First-principles data

r2SCAN meta-GGA run on Nb₅Sr₂O₉ in P4/mmm finished: volume = 13.0 Å³ per atom; vs experimental value: volume = 12.90 Å³/atom (293 K, diffraction)